Pt6TiSi2 [No. 174] / r2SCAN / density: 15.68 g/cm³ / mean distance to the nearest neighbour: 2.489 Å / lattice constant a: 6.678 Å / lattice constant c: 3.494 Å / mean distance from the Ti site to its 3 nearest neighbours: 2.491 Å
KBi2 [Fd-3m], +3.6% biaxial strain in the (001) plane, other dimensions held / PET-MAD-S 1.6 (machine-learned potential) / energy relative to the unstrained cell: 20.05 meV/atom / mean in-plane stress, positive in tension: 2.272 GPa
VNi2Pb [No. 225] / PBE / energy of formation: 0.2 eV/atom
Ga4Al2N5P [No. 156] / MACE-MPA-0 (machine-learned potential) / shear modulus (Hill average): 70.38 GPa / Young's modulus (Hill average): 178.6 GPa / elastic constant C11: 225.5 GPa / elastic constant C12: 77.94 GPa / elastic constant C13: 71.39 GPa / elastic constant C33: 268.9 GPa
CsS2O6 [No. 166] / r2SCAN+D4 / volume: 11 Å³/atom
Na2CuClBr2 [No. 156] / SevenNet-l3i5 (machine-learned potential) (remark: doubtful: it includes the strain energy of another functional's geometry) / energy of formation: -1.2 eV/atom
CsBe3CoF9 [P-6c2] / r2SCAN / net moment: 0.2 μB/atom
HfSSe, sheet, -1.6% uniaxial strain along a shortest lattice vector / LDA / electron affinity: 5.3 eV
TaMo7 [No. 12] / RPBE / volume: 16 Å³/atom
MgCd4ZnTe6 [Cm], +0.5% biaxial strain in the (001) plane / PET-MAD-S 1.6+D3(BJ) (machine-learned potential) / volume: 33 Å³/atom
TaNbO5 [No. 71], 3 GPa / PBE / volume: 14 Å³/atom
In2S2Te [No. 109] / HSE06@PBE / calculated band gap: 2.4 eV
FeCo2Ni4Au [Pmm2], -2% biaxial strain in the (100) plane / PBEsol / density of states within about 0.2 eV of the Fermi level: 1.021 states/eV per atom / spin polarisation near the Fermi level: -67.44 % / largest spin moment on one atom: 2.627 μB / energy relative to the unstrained cell: 8.075 meV/atom / mean in-plane stress, positive in tension: -5.955 GPa
PdBi [No. 194] / MS2 (remark: doubtful) / mean Fermi velocity: 8.694 10⁵ m/s
wurtzite gallium monoarsenide, [11-20] axis strained uniaxially by -2.25% / bond-order (force field) / volume: 22 Å³/atom; vs measured: unstrained GaAs (F-43m): volume 22.59 Å³/atom (diffraction)
TlNiVO4 [Pnma] / PBE+U / largest spin moment on one atom: 1.760 μB
SiGe [R-3m] / GFN1-xTB (tight binding) / volume: 23 Å³/atom
SrMnS3 [No. 186] / LDA / largest spin moment on one atom: 2.640 μB
ordered HgS0.5Se0.5 [No. 156], -2.4% (0001) biaxial strain / PBEsol (remark: without LO-TO splitting) / top optical phonon: 257 cm-1
Ni2AuCuSn4 [P2/m] / SevenNet-l3i5 (machine-learned potential) (remark: without LO-TO splitting) / top optical phonon: 224 cm-1
wurtzite indium mononitride [No. 186], [1-100] axis strained uniaxially by +1.5% / LDA / volume: 15 Å³/atom; vs measured: unstrained InN (P63mc): volume 15.39 Å³/atom (diffraction)
ordered Sn0.625Si0.375 [No. 1], -2.4% (001) biaxial strain / PBEsol / lattice constant a: 6.050 Å / lattice constant b: 6.335 Å / lattice constant c: 6.546 Å / density: 5.657 g/cm³ / mean distance to the nearest neighbour: 2.539 Å / shortest distance from Sn to its first shell of neighbours: 2.577 Å
rock-salt CrN [Fm-3m] / PBEsol (remark: not the ground state) / density of states within about 0.2 eV of the Fermi level: 0.901 states/eV per atom / mean Fermi velocity: 3.172 10⁵ m/s / spin polarisation near the Fermi level: 30.80 % / largest spin moment on one atom: 1.387 μB; vs measured: ordered moment 2.4 μB (for Cr, in the orthorhombic phase below the Néel point, by neutron diffraction)
Rh3Ge [No. 221], same cell size and shape as Pd3Ge / PBE / density of states within about 0.2 eV of the Fermi level: 1.363 states/eV per atom / mean Fermi velocity: 2.193 10⁵ m/s / shear modulus (Hill average): 40.22 GPa / Young's modulus (Hill average): 110.9 GPa / elastic constant C11: 175.3 GPa / elastic constant C12: 142.0 GPa
GaAlO3 [No. 161], [0001] axis strained uniaxially by +1.6% / PBEsol / volume: 9 Å³/atom
hcp cobalt metal [No. 194], 20 GPa / PBEsol / lattice constant a: 2.400 Å / lattice constant c: 3.878 Å / density: 10.11 g/cm³ / mean distance to the nearest neighbour: 2.383 Å / shortest distance from Co to its first shell of neighbours: 2.383 Å / longest distance from Co to its first shell of neighbours: 2.400 Å; vs measured: Co (hcp, P63/mmc) at ambient pressure: a = 2.51, c = 4.09 Å (298 K); Co (α, hcp, P63/mmc) at ambient pressure: density 8.9 g/cm³ (293 K)
MgMnS2 [No. 115] / PET-OMat-S (machine-learned potential) / shear modulus (Hill average): 18.69 GPa / Young's modulus (Hill average): 50.62 GPa / highest zone-centre vibration of the computed cell: 329.9 cm⁻¹ / Poisson's ratio (Hill average): 0.354 / longitudinal speed of sound in a polycrystal: 5.592 km/s / transverse speed of sound in a polycrystal: 2.659 km/s
Cd2CrGe2 [No. 44] / PBEsol / energy of formation: 0.4 eV/atom
bcc elemental tantalum / r2SCAN / volume: 18 Å³/atom; vs measured: volume 18.06 Å³/atom (diffraction)
Ti3Mo3C2P4 [No. 164] / PBEsol / volume: 13 Å³/atom
Ti2NbVO8 [No. 47], -1.5% (001) biaxial strain / PBE / volume: 11 Å³/atom
hafnium(IV) selenide (HfSe2), 2D sheet, in-plane strain: +1.6%, biaxial / LDA / lowest optical phonon at the zone centre (negative if imaginary): 96.99 cm⁻¹